Calculated properties

When SnTe (space group P42/mmc, no. 131) is calculated with DFT (PBEsol), the resistivity times mean free path, ρλ (along c) is 9.357 10⁻¹⁶ Ω m². We ran HSE06 hybrid DFT on InK2CsCl6 (space group R3, no. 146) ((0001) in-plane biaxial strain of +1%) and found that its calculated band gap is 5.22 eV. We ran r2SCAN+D3(BJ)-ATM on AgCu (space group P6/mmm, no. 191) and found that its density of states within about 0.2 eV of the Fermi level is 0.298 states/eV per atom. When CsI2 (space group C2/m, no. 12) ((100) in-plane biaxial strain of +1%) is calculated with PET-OMAD-S (machine-learned potential), the volume is 52.0 Å³ per atom. We ran r2SCAN meta-GGA on AgCu2W (space group P4/mmm, no. 123) and found that its volume is 14.0 Å³ per atom. We ran r2SCAN meta-GGA on ZrCuNi3Ga (space group R3m) (remark: doubtful: the cell and its end members may not have kept one structure) and found that its energy of mixing from ZrNi4Ga and ZrCu4Ga in the F-43m structure is -7.954 meV/atom. We ran HISS on Ge3Si6C (space group Cm, no. 8) (-3% uniaxial strain parallel to [001]) and found that its calculated smallest direct gap is 1.217 eV, its energy relative to the unstrained cell is 12.28 meV/atom and its uniaxial stress, positive in tension is -7.104 GPa. We ran HISS on Lu3N2 (space group R-3m, no. 166) and found that its volume is 16.7 Å³ per atom. When InPbSnI7 (space group Cm, no. 8) is calculated with r2SCAN meta-GGA (remark: doubtful: two programs disagree under PBEsol), the hole mass (harmonic mean over directions) is 1.126 m_e. We ran DFT (PBEsol) on PuCs2Br3Cl3 (space group P1, no. 1) and found that its calculated band gap is 0.27 eV. We ran r2SCAN meta-GGA on hexagonal close-packed Rh (under 4 GPa pressure) and found that its lattice constant a is 2.691 Å, its lattice constant c is 4.330 Å, its density is 12.59 g/cm³, its mean distance to the nearest neighbour is 2.665 Å, its shortest distance from Rh to its first shell of neighbours is 2.665 Å and its longest distance from Rh to its first shell of neighbours is 2.691 Å. Measurements on Rh (fcc, Fm-3m) at ambient pressure find a density of 12.4 g/cm³ (293 K). We ran DFT-LDA on ZnAgAu2 (space group P4/mmm, no. 123) and found that its volume is 15.6 Å³ per atom. When AlZn2Ba (space group R-3m, no. 166) is calculated with HSE06 hybrid DFT, the volume is 25.8 Å³ per atom. We ran DFT (PBEsol) on BeRb4P2 (space group R-3m, no. 166) and found that its elastic constant C13 is 7.12 GPa, its elastic constant C33 is 41.44 GPa, its elastic constant C44 is 4.68 GPa, its Poisson's ratio (Hill average) is 0.300, its longitudinal speed of sound in a polycrystal is 3.125 km/s and its transverse speed of sound in a polycrystal is 1.669 km/s. We ran DFT-LDA on PdS (space group P42/mmc, no. 131) and found that its volume is 17.9 Å³ per atom. In experiments on PdS (P42/m), the volume is 17.07 Å³/atom (diffraction). When ordered Al0.75Ga0.25P0.25As0.25Sb0.5 (space group Amm2, no. 38) is calculated with r2SCAN meta-GGA, the volume is 25.3 Å³ per atom. We ran TPSSh on GaAlAs2 (space group P21/m) and found that its calculated smallest direct gap is 0.940 eV. When Mg2ZrTiO6 (space group C2/m) is calculated with revPBE0, the calculated band gap is 4.68 eV. We ran vdW-DF2 on HgBe3S3Se (space group R3m) (+2% uniaxial strain along [11-20], other dimensions held) and found that its energy relative to the unstrained cell is 2.240 meV/atom and its uniaxial stress, positive in tension is 1.950 GPa. When MgSiAs2 (space group Pna21, no. 33) is calculated with DFT (PBEsol) (remark: without LO-TO splitting), the top optical phonon is 400 cm⁻¹. We ran r2SCAN meta-GGA on Au5W (space group Cmmm, no. 65) (cell parameters taken from WIr5) (remark: without LO-TO splitting) and found that its top optical phonon is 221 cm⁻¹. When SnNiNb (space group F-43m, no. 216) is calculated with MACE-MPA-0 (machine-learned potential), the shear modulus (Hill average) is 78.09 GPa, the Young's modulus (Hill average) is 202.8 GPa, the elastic constant C11 is 270.0 GPa, the elastic constant C12 is 116.4 GPa, the elastic constant C44 is 78.99 GPa and the Poisson's ratio (Hill average) is 0.298. When ordered BaS0.2Se0.8 (space group Immm, no. 71) (+0.8% uniaxial strain parallel to [010]) is calculated with HSE06 hybrid DFT, the calculated smallest direct gap is 2.968 eV. When NiCrBaAs2 (space group I-4m2, no. 119) ((100) in-plane biaxial strain of +1.2%) is calculated with r2SCAN meta-GGA (remark: doubtful), the lattice constant c is 13.38 Å, the density is 6.158 g/cm³, the mean distance to the nearest neighbour is 2.630 Å, the shortest distance from As to its first shell of neighbours is 2.425 Å, the longest distance from As to its first shell of neighbours is 2.444 Å and the strain normal to the (100) plane is -0.633 %. We ran r2SCAN meta-GGA on CuBSSe (space group I212121, no. 24) and found that its lattice constant a is 5.033 Å, its lattice constant b is 5.236 Å, its lattice constant c is 9.354 Å, its density is 4.995 g/cm³, its mean distance to the nearest neighbour is 2.067 Å and its mean distance from Cu to its 4 nearest neighbours is 2.328 Å. When Al2Hf4CN (space group P-3m1, no. 164) is calculated with HISS+SOC, the density of states within about 0.2 eV of the Fermi level is 0.268 states/eV per atom. We ran rev-vdW-DF2 on SnIrSc (space group F-43m, no. 216) and found that its energy of formation is -0.71 eV per atom. When Ta4Mo3 (space group P6/mmm) is calculated with r2SCAN meta-GGA (remark: doubtful), the density is 13.77 g/cm³. We ran LDA+U on La2EuO4I (space group P4/mmm, no. 123) and found that its largest spin moment on one atom is 5.960 μB. We ran HSE06 hybrid DFT on Rb2P5N (space group Fmmm, no. 69) (remark: doubtful: it includes the strain energy of another functional's geometry) and found that its energy of mixing from RbN3 and RbP3 in the I4/mcm structure is 17.95 meV/atom. When AlCuPt2 (space group P4/mmm, no. 123) is calculated with DFT (PBEsol), the resistivity from phonons at 300 K (in the basal plane) is 12.56 μΩ cm, the resistivity from phonons at 300 K (along c) is 9.841 μΩ cm, the electron-phonon coupling constant λ is 0.162 and the electrons' mean free path at 300 K is 19.51 nm. When NiRhCoAl (space group Pmmm, no. 47) is calculated with AM05+SOC, the density of states within about 0.4 eV of the Fermi level is 1.311 states/eV per atom, the largest spin moment on one atom is 1.376 μB and the largest orbital moment on one atom, in size is 0.089 μB.